DFT results

Crystal, Space group, Case, Functional, Remark, Result, expt.
Hf3ZrS3Se5, "P3m1, No. 156", +2.4% (0001) biaxial strain, PBE+D3(BJ), -, me* 0.54 m₀, -
B3AlP4, "Cm, No. 8", -, DFT-r2SCAN, -, atomic volume 13.7 Å³/atom, -
CoAg2Al3, P3m1, spins ferromagnetic, WC, doubtful: it includes the strain energy of another functional's geometry, heat of formation 0.00 eV/atom, -
MgZnO2, Cm, +1.5% shear strain between [100] and [010], DFT-PBE, -, "calculated direct gap Eg,dir 1.714 eV", "MgZnO2 (alloy, P63mc): band gap 4.5 eV (film)"
SrCaRu2O6, "I-42m, No. 121", -2.4% (001) biaxial strain, MACE-MPA-0 (machine-learned potential), -, energy relative to the unstrained structure 7.751 meV atom⁻¹; average in-plane stress (σxx + σyy)/2 (tensile > 0) -4.463 GPa, -
ordered AlSe0.5S0.5, -, "2D sheet, lattice fixed to that of Ga2SeS", DFT-HSE06, -, calculated E_gap 2.82 eV, -
V6AsN2, P312, on the lattice of V6PN2, DFT-r2SCAN, -, calculated E_gap 0.00 eV, -
pyrite-type PdS2, Pa-3, -, MACE-MPA-0 (machine-learned potential), doubtful: the cell is unstable against strain in DFT, Voigt–Reuss–Hill shear modulus 17.96 GPa; Young's modulus (Voigt–Reuss–Hill average) 49.45 GPa; C11 77.11 GPa; C12 61.74 GPa; C44 31.34 GPa; Voigt-Reuss-Hill Poisson ratio ν_VRH 0.377, -
TaVCo4, F-43m, -1.2% uniaxial strain along [001], DFT (LDA), doubtful, net magnetic moment μ 0.00 μ_B/atom, -
cubic K2SnBr6, -, +1.6% (001) biaxial strain, DFT-r2SCAN, -, atomic volume 33.9 Å³/atom, -
ordered Hg0.5Zn0.5Br2, -, "2D sheet, lattice fixed to that of HgZnCl4", PBE+D3(BJ), -, ionization potential 6.69 eV, -
HgZn3S2Se2, Cm, -0.75% uniaxial strain along [100], vdW-DF, -, calculated E_gap 0.76 eV, -
InGaTe2, P4/mmm, -, DFT-PBEsol, -, calculated E_gap 0.00 eV, -
Ru2Si, "Pnma, No. 62", -, DFT-PBE, -, electronic DOS in a window of about ±0.4 eV centered on the Fermi energy 0.771 states/eV per atom, -
GeIn2S2Te2, "R3m, No. 160", -, rev-vdW-DF2, -, atomic volume 25.7 Å³/atom, -
rhombohedral LaAlO3, -, -, MACE-MPA-0 (machine-learned potential), -, wavenumber of the lowest-lying optical phonon at the Brillouin zone centre (negative if imaginary) 43.73 1/cm, -
CdMnSe2, "R3m, No. 160", -, DFT-PBE, -, heat of formation -0.48 eV/atom, -
La2LuAlO6, "Pm, No. 6", -, DFT-r2SCAN, doubtful: it includes the strain energy of another functional's geometry, heat of formation -3.54 eV/atom, -
Ca2ZnN2, "I4/mmm, No. 139", uniaxial [110] strain of +2.4%, optB88-vdW, -, atomic volume 16.2 Å³/atom, unstrained Ca2ZnN2 (I4/mmm): volume 16.26 Å³/atom (diffraction)
rutile-type WO2, -, P = 2.5 GPa, DFT-PBEsol, -, "a 4.955 Å; c-axis length 2.668 Å; theoretical density 10.94 g/cm³; mean nearest-neighbour (NN) spacing 1.962 Å; ⟨dNN⟩ (W site, 6-fold coordination) 2.013 Å", "WO2 (monoclinic, P21/c) at ambient pressure: density 10.8 g/cm³ (298 K)"
GeSc2SeTe3, "Imm2, No. 44", uniaxial [010] strain of +1.6%, DFT-r2SCAN, doubtful, shortest Ge nearest-neighbour distance 2.797 Å; d_max from Ge to its first coordination shell 3.173 Å, -
Ba2TiSnO6, "Pmm2, No. 25", -1% (001) biaxial strain, CHGNet 0.3.0+D3(BJ) (machine-learned potential), -, energy relative to the unstrained structure 2.392 meV atom⁻¹; average in-plane stress (σxx + σyy)/2 (tensile > 0) -2.868 GPa, -
RuCoBr6, "P-31m, No. 162", -, PBE+D3(BJ), -, atomic volume 25.8 Å³/atom, -
In6AlAs7, "I-4m2, No. 119", uniaxial [110] strain of -3%, SevenNet-0 (machine-learned potential), -, atomic volume 28.4 Å³/atom, -